DFT results

r²SCAN gives a neutral He interstitial in Mg2CuAs2O8 (P-1) (26-atom cell) a displacement d_max of the most displaced host atom of 0.151 Å. HSE predicts that a V_{Au}⁰ center (site 4 of 4) in Au₉AgIn₂ (No. 123) (24-atom cell, from the pure elements) (remark: doubtful: it includes the strain energy of another functional's geometry) has a defect formation energy of 0.48 eV. r²SCAN predicts that a neutral Al-on-Cu antisite (site 2 of 4) in Ag2Cu2Al (P3m1) (40-atom cell, from the pure elements) has a defect formation energy of -0.26 eV. rVV10 gives W₂V₂S₅Se₃ (No. 156) a cell parameter a of 3.268 Å and a lattice parameter c of 25.07 Å. vdW-DF-cx predicts that TiNb3Si2 (Fmm2) (remark: doubtful: it includes the strain energy of another functional's geometry) has an E_mix (ref. Ti₂Si and Nb₂Si, both I4/mcm) of -13.31 meV per atom. GGA-PBEsol predicts that the (111) surface of Ni3Sb (Pm-3m) (6.4 Å film) has a surface energy per unit area of 1.36 J/m². PBEsol+DMFT predicts that VS₂ (No. 63) has a largest long-lived d-shell local moment in the paramagnetic state of 0.472 μ_B, a maximum short-time (τ = 0) d-shell moment of 1.806 μ_B and a quasiparticle mass enhancement factor m*/m_b of 1.473. HSE predicts that a V_{Ge}⁰ center (site 3 of 3) in Ti₅Pt₃Ni₂Ge₅ (No. 5) (30-atom cell, from the pure elements) (remark: doubtful: it includes the strain energy of another functional's geometry) has a defect formation energy of 4.66 eV. r²SCAN predicts that the (110) surface of V2Mo13 (P-1) (8.3 Å film) has a surface energy per unit area of 3.50 J/m². HSE06+D3(BJ) gives a V_{O}⁰ center (site 1 of 3) in Sn₂O₃ (No. 12) (30-atom cell) a theoretical largest energy gap near the Fermi level of 1.335 eV and a theoretical energy of the lowest unoccupied state relative to the highest occupied state of 1.335 eV. r²SCAN predicts that Ti2WRh (P4/mmm) has a cell parameter a of 3.109 Å, a lattice parameter c of 6.312 Å, a mass density of 10.41 g/cm^3, an average distance from each atom to its closest neighbor of 2.706 Å and a shortest interatomic distance of 2.706 Å. HSE06+D3(BJ) gives a La_{Hf} center in HfCl₂Br₂ (No. 13) (1 in 6) a theoretical largest energy gap near the Fermi level of 2.585 eV, a theoretical energy of the lowest unoccupied state relative to the highest occupied state of 1.437 eV, a net spin magnetisation per cell of 1 μ_B and a maximum spin magnetic moment on a single atom of 0.446 μ_B. r2SCAN+rVV10 gives a v_{V}⁰ center (site 1 of 2) in Na₂SVO₄F₃ (No. 2) (44-atom cell) a net spin magnetisation per cell of 3 μ_B and a maximum spin magnetic moment on a single atom of 0.845 μ_B. GGA-PBEsol gives a neutral S interstitial in HgZn3S4 (Pm) (32-atom cell, from the pure elements) a defect formation energy of 1.78 eV. GGA-PBEsol gives the MoPtNi₂ (100) surface (No. 139) (3.7 Å film) an E_vac − E_F of 5.10 eV. GGA-PBEsol gives Zr₄Ir₄Fe₃Co (No. 10) a DOS near E_F (about ±0.4 eV) of 1.065 states/eV per atom, a degree of spin polarisation around E_F of -12.90 %, a maximum spin magnetic moment on a single atom of 1.901 μ_B and an E_mix (ref. ZrIrCo and ZrIrFe, both Imma) of 1.771 meV per atom. TASK predicts that the NaHClBr (010) surface (No. 8) (8.8 Å film) has a valence band maximum below the vacuum level of 7.18 eV. r²SCAN gives the Ir₃Rh₂ (110) surface (No. 139) (7.6 Å film) an E_vac − E_F of 5.46 eV. DFT-LDA predicts that L10 CoPt (No. 123) has a magnetization M of 1.08 Bohr magnetons per atom. When CoPt (P4/mmm) is measured, the net moment is 1.2 μB/atom. HISS gives the LaIr₂PdAl₄ (101̄0) surface (No. 166) (3.7 Å film) (remark: doubtful: it includes the strain energy of another functional's geometry) a surface energy per unit area of 1.73 J/m². GGA-PBEsol predicts that the (010) surface of InGa2AsSb2 (Cm) (4.3 Å film) has a conduction band minimum below the vacuum level of 3.84 eV. mBEEF predicts that Ag2Te2Se (C2/m) (remark: doubtful: it includes the strain energy of another functional's geometry) has an enthalpy of formation of 0.03 eV per atom. r2SCAN+SOC predicts that the Y₄NbN₅ (110) surface (No. 79) (5.3 Å film) has a DOS near E_F (about ±0.2 eV) of 0.364 states/eV per atom. HSE gives Zr₅AgIn₄ (No. 123) a theoretical bandgap of 0.00 eV. DFT-LDA gives an ultrathin sheet of ordered InTe₀.₅Se₀.₅ (No. 8) (2 layers) (remark: doubtful) a conduction band minimum below the vacuum level of 4.20 eV. r2SCAN+D3(BJ) predicts that the KLi₂F₃ (100) surface (No. 139) (9.4 Å film) has a surface energy per unit area of 0.66 J/m². r2SCAN+D3(BJ)-ATM gives a Cd_{Al} center (site 1 of 2) in defect chalcopyrite HgAl₂S₄ (1 in 10) a net spin magnetisation per cell of 0.997 μ_B and a maximum spin magnetic moment on a single atom of 0.099 μ_B. r2SCAN+rVV10 gives CaSc4Zn5 (P4/mmm) (remark: doubtful: it includes the strain energy of another functional's geometry) an enthalpy of formation of -0.38 eV per atom. HSE gives the RbO₄I (100) surface (No. 88) (9.0 Å film) a valence band maximum below the vacuum level of 8.50 eV. r²SCAN gives ScTiN (Pnma) an enthalpy of formation of -1.38 eV per atom. r²SCAN predicts that the Ta₂WTiC₄ (100) surface (No. 119) (4.4 Å film) has an average distance from each atom to its closest neighbor of 2.112 Å, a slab thickness between the outermost nuclei of 2.357 Å and a shortest interatomic distance of 2.061 Å. r²SCAN predicts that Cs2Hg3Ge2S8 (P-1) has an enthalpy of formation of -0.69 eV per atom.